First-principles data

Crystal & Space group & System & Functional & Remark & Result & experimental value \\
\hline
trigonal SnSe2(0001)/tetragonal Bi2O2Se(101) heterojunction & - & - & r2SCAN+rVV10 with HSE06 band edges & - & conduction band discontinuity ΔEc (positive if higher in SnSe2) -0.43 eV & - \\
ScVO4 & Cmcm & Mo on V's site, in the growth that favours it most & r2SCAN with HSE06 band edges & further charges may be stable & defect formation enthalpy with the Fermi energy at midgap -0.62 eV & - \\
FeLiRb2F6 & No. 225 & - & r2SCAN+SOC & - & orbital moment μL of Fe for spins parallel to the c axis 0.012 μ_B; Fe orbital magnetic moment (spin quantization axis along a) 0.012 μ_B & - \\
AgMgPdF6 & C2/c & - & r2SCAN & - & valence band effective density of states Nv at room temperature 7.5e+19 per cm³; VB1–VB2 splitting in the spin channel of the VBM 0.11 eV; energy separation between the spin-up and spin-down valence-band maxima 0.33 eV & - \\
WNbBa2N5 & No. 36 & - & r2SCAN & - & one-dimensional r.m.s. amplitude of vibration of barium atoms at 298 K 0.091 Å; one-dimensional r.m.s. amplitude of vibration of niobium atoms at 298 K 0.075 Å; one-dimensional r.m.s. amplitude of vibration of tungsten atoms at 298 K 0.067 Å; one-dimensional r.m.s. amplitude of vibration of nitrogen atoms at 298 K 0.091 Å & - \\
3R-CaSi2 & R-3m & - & HSE06+SOC & - & thermoelectric power of the undoped crystal at room temperature with density-of-states scattering 37 μV/K; thermoelectric power of the undoped crystal at 600 K with density-of-states scattering 80 μV/K; thermoelectric power of the undoped crystal at 900 K with density-of-states scattering 79 μV/K & - \\
ZrCuNaS3 & No. 63 & - & HSE06+SOC & - & undoped Seebeck coefficient at 600 K 79 μV/K & - \\
SiH & No. 164 & calculated at 300 K & r2SCAN+rVV10 & - & median phonon mean free path for heat conduction 27 nm; median speed of heat-carrying phonons 4.1 km s⁻¹; median heat-carrier lifetime 6.7 ps & - \\
BaB2Se4 & No. 66 & native B interstitial (B_i), Δμ at the growth limit of lowest defect ΔHf & r2SCAN+rVV10 with HSE06 band edges & further charges may be stable & formation energy in the +3 charge state with the Fermi level at the valence band maximum 1.77 eV; formation energy in the +2 charge state with the Fermi level at the valence band maximum 1.58 eV; formation energy in the +1 charge state with the Fermi level at the valence band maximum 1.02 eV; formation energy in the 0 charge state with the Fermi level at the valence band maximum 2.91 eV; formation energy in the -1 charge state with the Fermi level at the valence band maximum 4.10 eV & - \\
film of orthorhombic Pd3S(001) on cubic Gd2Sn2O7(110) & - & - & r2SCAN+rVV10 & this method failed a lab check: work of separation & work of separation per unit area 0.83 J/m^2 & - \\
BiY2O2 & No. 139 & - & r2SCAN & - & luminous transmittance of a 10 nm thick film 84 % & - \\
Sr5Ir6O18 & Im-3 & - & r2SCAN & - & EFG Vzz (Ir) -27.6 ×10²¹ V/m²; EFG asymmetry parameter η at the Ir site 0.01; magnitude of the Ir quadrupole coupling constant 545 MHz; frequency of the uppermost Ir NQR line 273 MHz & - \\
Sc2NiIrGa4 & Amm2 & - & r2SCAN & - & EFG Vzz (Ir) 9.22 ×10²¹ V/m²; EFG asymmetry parameter η at the Ir site 0.19 & - \\
MoP & No. 187 & isolated Al solute atom & r2SCAN & it replaces P & vacancy–solute binding energy at the most strongly binding neighbor site 0.73 eV & - \\
Zr2FeAu & P4/mmm & 197Au Mössbauer spectrum & r2SCAN & - & Au quadrupole splitting -1.71 mm/s; EFG Vzz (Au) -16.1 ×10²¹ V/m²; EFG asymmetry parameter η at the Au site 0.00 & - \\
cubic RuSe2 & - & geometry optimized with r2SCAN & G0W0 from PBE & - & calculated band gap 0.61 eV & band gap 0.76 eV (single crystal, optical absorption) \\
MgNi3B2 & P6422 & - & r2SCAN+SOC & The undoped crystal's own electrons and holes change the coefficient by 10 μV/K or more up to 10²¹ per cm³ at 300 K, up to 10²¹ at 600 K and up to 10²¹ at 900 K, and the second set's often at heavier doping and lower temperature too. Those values hang on the overlap, and on giving electrons and holes the same relaxation time. r2SCAN can close a real gap & Seebeck coefficient along a at zero doping and T = 900 K 8 μV/K & - \\
L21 SnNbNi2 & - & - & LAK & - & formation energy from the elements -0.10 eV/atom & - \\
MgBa3Sb2O9 & No. 194 & Ni replacing Mg (Ni_Mg), Δμ at the growth limit of lowest defect ΔHf & r2SCAN with HSE06 band edges & - & defect formation enthalpy with the Fermi energy at midgap 0.00 eV & - \\
Sc2Ir2Ga & Immm & - & r2SCAN & - & EFG Vzz (Ir) -40.2 ×10²¹ V/m²; EFG asymmetry parameter η at the Ir site 0.84 & - \\
amorphous Sr0.8Nb0.2O1.3 on GaN & - & - & r2SCAN with hybrid band edges & a learned potential made the glass; this method missed its lab check & ΔEv (barrier for holes from GaN into Sr0.8Nb0.2O1.3) 0.221 eV & - \\
HgK2F5 & No. 15 & - & r2SCAN & - & magnitude of the Hg quadrupole coupling constant 131 MHz; frequency of the uppermost Hg NQR line 71.4 MHz & - \\
C15 Cu2Mg & - & - & BLYP & - & single-crystal elastic constant C33 111 GPa; single-crystal elastic constant C44 37.1 GPa; single-crystal elastic constant C66 37.1 GPa & C44 42.3 GPa \\
HgFr2I4 & No. 11 & - & r2SCAN+rVV10 & - & EFG Vzz (Hg) 5.44 ×10²¹ V/m²; EFG asymmetry parameter η at the Hg site 0.70; magnitude of the Hg quadrupole coupling constant 50.9 MHz; frequency of the uppermost Hg NQR line 27.5 MHz & - \\
Y2Cr2Ni15 & R-3m & - & r2SCAN & - & E_hull 17 meV per atom; cohesive energy 4.64 eV/atom; density of states at the Fermi level 0.97 per eV per atom; unrenormalised electronic heat capacity coefficient 43.3 mJ/(mol K²); density ρ 8.13 g/cm^3 & - \\
AuSr3Si2 & No. 62 & 197Au Mössbauer effect & r2SCAN & - & Au quadrupole splitting 5.09 mm/s; EFG Vzz (Au) 48.0 ×10²¹ V/m²; EFG asymmetry parameter η at the Au site 0.04 & - \\
TiMnSr2O6 & No. 123 & - & r2SCAN+SOC & - & orbital moment μL of Mn for spins parallel to the c axis -0.016 μ_B; Mn orbital magnetic moment (spin quantization axis along a) -0.014 μ_B & - \\
film of monoclinic Cu6Sn5(110) on tetragonal Ga2Te5(101) & - & - & r2SCAN+rVV10 & - & interface dipole -0.22 eV & - \\
film of cubic Ti3InN(110) on rhombohedral LaSb5O12(10-14) & - & - & r2SCAN+rVV10 & - & interface dipole -1.90 eV & - \\
NbO(AsO4) & P4/n & Pr on Nb's site, in the growth that favours it most & r2SCAN with HSE06 band edges & - & formation energy in the +1 charge state with the Fermi level at the valence band maximum 4.33 eV; formation energy in the -1 charge state with the Fermi level at the valence band maximum 7.34 eV; formation energy in the -2 charge state with the Fermi level at the valence band maximum 9.29 eV & - \\
alpha-cristobalite SiO2 & P41212 & - & r2SCAN & - & S11 + S12 at 0 K 16.8 1/TPa; S13 at 0 K 3.14 1/TPa; S33 at 0 K 22.4 1/TPa & - \\
Li8SiO6 & No. 185 & conduction electrons & HSE06+SOC & - & S at carrier concentration 1e+21 cm⁻³ and T = 600 K -41 μV/K & - \\